GGA-PBEsol gives CuFeSe2 (P3m1, #156) a magnetic moment per atom of 0.92 μ_B/atom.
PBE+U gives K3NiFeO4 (Cmcm, #63) a magnetic moment per atom of 0.00 μ_B/atom.
r²SCAN predicts that GeVFeO4 (P212121) has a magnetic moment per atom of 0.00 μ_B/atom.
GGA-PBE predicts that NaVO2 (C2/m) has a magnetic moment per atom of 0.00 μ_B/atom.
GGA-PBE gives CoCuMo2 (P4/mmm) (on the lattice of CoCuAl2) a magnetic moment per atom of 0.00 μ_B/atom.
MS2 gives VSnS4 (Cmmm, #65) (at 1 GPa) a magnetic moment per atom of 0.18 μ_B/atom.
GGA-PBEsol predicts that Fe6GaAs (P-6m2) (spins alternating (0001) planes) has a magnetic moment per atom of 0.01 μ_B/atom.
WC gives KGdSn2O6 (P4/mmm, #123) a magnetic moment per atom of 0.70 μ_B/atom.
GGA-PBEsol gives ZrTaCoSi2 (I-4m2, #119) (-3% (001) biaxial strain, out-of-plane dimension fixed) a magnetic moment per atom of 0.31 μ_B/atom.
r²SCAN predicts that LaCdCr3O7 (Cmm2, #35) has a magnetic moment per atom of 0.75 μ_B/atom.
GGA-PBE predicts that HfCoSn (P-62c, #190) has a magnetic moment per atom of 0.00 μ_B/atom.
GGA-PBE predicts that Fe2Sb (P4/nmm) (on the lattice of Fe2As) has a magnetic moment per atom of 1.07 μ_B/atom.
GGA-PBE gives Fe13Sn3 (Pm-3m, #221) (lattice parameters set to Fe13Ge3 values) a magnetic moment per atom of 1.49 μ_B/atom.
GGA-PBEsol predicts that MnCoPtNi9 (P4mm) has a magnetic moment per atom of 0.90 μ_B/atom.
HSE03 gives Co3Cu3Cd2N2 (P-4m2, #115) (+1.6% (001) biaxial strain) a magnetic moment per atom of 0.47 μ_B/atom.
GGA-PBE gives Co2B (I4/mcm, #140) (+3% (001) biaxial strain, out-of-plane dimension fixed) a magnetic moment per atom of 0.76 μ_B/atom. As measured, unstrained Co2B (I4/mcm) has a saturation moment per atom of 0.507 μB (printed per 3d atom).
PW91 gives NiFe (R-3m) a magnetic moment per atom of 1.62 μ_B/atom. In the lab, NiFe (alloy, Fm-3m) shows a saturation moment per atom of 1.64 μB (magnetic induction).
GGA-PBEsol predicts that RhCo (P3m1) (P3m1 order with 38% unlike pairs) has a magnetic moment per atom of 1.04 μ_B/atom.
GGA-PBEsol predicts that FeF2 (P4_2/mnm, #136) (remark: not the ground state) has a magnetic moment per atom of 1.33 μ_B/atom. As measured, FeF2 (amorphous) has a saturation moment per atom of 1.3 μB (film, approximate; saturated at high field, below 21 K, magnetization).
r²SCAN predicts that Cs4CaNi3F12 (R-3m) has a magnetic moment per atom of 0.30 μ_B/atom.
GGA-PBEsol gives LuCoMnSi2 (I-4m2, #119) a magnetic moment per atom of 0.23 μ_B/atom.
DFT-LDA gives tetragonal FeTe (P4/nmm, #129) a magnetic moment per atom of 1.15 μ_B/atom.
SCAN gives MnO (R-3m) a magnetic moment per atom of 0.00 μ_B/atom.
GGA-PBE predicts that GdHgAl (P6_3/mmc, #194) (lattice parameters set to GdHgPb values) has a magnetic moment per atom of 2.50 μ_B/atom.